* TiGeSi (Fdd2), (010) facet, 4.3 Å film: rev-vdW-DF2 (remark: doubtful: it includes the strain energy of another functional's geometry) surface energy per unit area 1.7 J m-2
* Lu3YO6 (Pm): DFT-LDA ΔE_f -4.1 eV per atom
* GeSiO4 (Cmmm): mBJ calculated maximum gap around the Fermi energy 4.317 eV, calculated E_gap (HOMO-LUMO) 4.317 eV
* CuPt-ordered Ga2AsSb (R3m), germanium-for-arsenic substitution (Ge_As), 1 in 7: PBE+D3(BJ) DOS near E_F (about ±0.4 eV) 0.132 states/eV per atom
* rock-salt BaO (Fm-3m): PBE+D3(BJ) VRH shear modulus G 42.35 GPa, Young's modulus E in the Hill approximation 106.1 GPa, elastic modulus C11 134.5 GPa, elastic modulus C12 39.85 GPa, elastic modulus C44 39.34 GPa, Poisson's ratio from the Hill-averaged bulk and shear moduli 0.252; vs expt.: shear modulus 35.37 GPa (rock salt, 298 K, adiabatic, Hill average of single-crystal constants, ultrasonic pulse), C11 125.7 GPa (single crystal, 293 K, ultrasonic), C12 50.03 GPa (rock salt, 298 K), C44 34.4 GPa (cubic, single crystal, 298 K), Poisson's ratio 0.256 (rock salt, single crystal, 298 K, Hill average from single-crystal constants, ultrasonic pulse)
* Sn3SiGe4 (P3m1): PBE0 (remark: doubtful: the step to a band edge, which was taken from another method's bands, may not hold here) calculated E_gap (HOMO-LUMO) 0.000 eV
* Ti2WMoAl12 (I4/mmm): GGA-PBEsol lattice parameter a 5.360 Å, unit cell dimension c 16.81 Å
* In6AsSb5 (Cm): PBE+D3 atomic volume 35 Å³/atom
* Cs2MgCdBr6 (P-3m1): PET-OMat-S (machine-learned potential) atomic volume 36 Å³/atom
* AgCuAl (R3m), (11-20) facet, 4.3 Å film: EAM (force field) surface energy per unit area 1.3 J m-2
* SnSiO4 (Pmn2_1): GGA-PBE ΔE_f -1.9 eV per atom
* graphite (C) (P6_3/mmc), substitutional oxygen impurity (O_C) (site 1 of 2), 1 in 36: rev-vdW-DF2 (remark: doubtful: it includes the strain energy of another functional's geometry) substitutional energy 2.7 eV
* high-temperature tetragonal NbPO5: PW91 atomic volume 12 Å³/atom; vs expt.: NbPO5 (P4/n): volume 11.97 Å³/atom (diffraction)
* K3TaO8 (I-42m): GGA-PBEsol calculated maximum gap around the Fermi energy 3.211 eV, calculated E_gap (HOMO-LUMO) 3.211 eV
* NbZrO4 (P-4m2), nitrogen-for-oxygen substitution (N_O) (next to 2 Zr), 1 in 16: GGA-PBE substitutional energy 2.3 eV
* InGa2Sb3 (Imm2), (010) surface, 13.5 Å film: PBE+D3(BJ) CBM depth below vacuum 4.0 eV
* rock-salt NaI: HSE06@PBE calculated maximum gap around the Fermi energy 4.659 eV, calculated E_gap (HOMO-LUMO) 4.659 eV; vs expt.: band gap 5.8 eV
* CuPt-ordered InGaP2: HSE06@PBE calculated band gap 1.2 eV; vs expt.: band gap 1.85 eV (CuPt-ordered, 298 K, ordered alloy, smallest gap observed)
* WMoTe4 (Pmmn): GGA-PBE calculated lowest direct band-gap energy E_dir 0.922 eV
* W3GeSi5 (Fmm2), gallium-for-silicon substitution (Ga_Si) (next to 3 Ge, 2 Si and 5 W), 1 in 15: PET-OMat-S (machine-learned potential) substitutional energy 0.6 eV
* MgZn4O5 (I4/mmm), (110) facet, 8.5 Å film: B3LYP calculated lowest direct band-gap energy E_dir 3.399 eV; vs expt.: Zn0.8Mg0.2O (alloy, Fm-3m): smallest direct gap 4.73 eV (film, abstract says band gap)
* NbWSe2S2 (Pm): PBE+D3(BJ) (remark: doubtful) DOS near E_F (about ±0.4 eV) 0.455 states/eV per atom
* Si3C5, 2D sheet: GGA-PBE calculated band gap 1.4 eV
* KLaHf2O6 (Imm2): GGA-PBEsol (remark: doubtful: it includes the strain energy of another functional's geometry) ΔE_f -3.4 eV per atom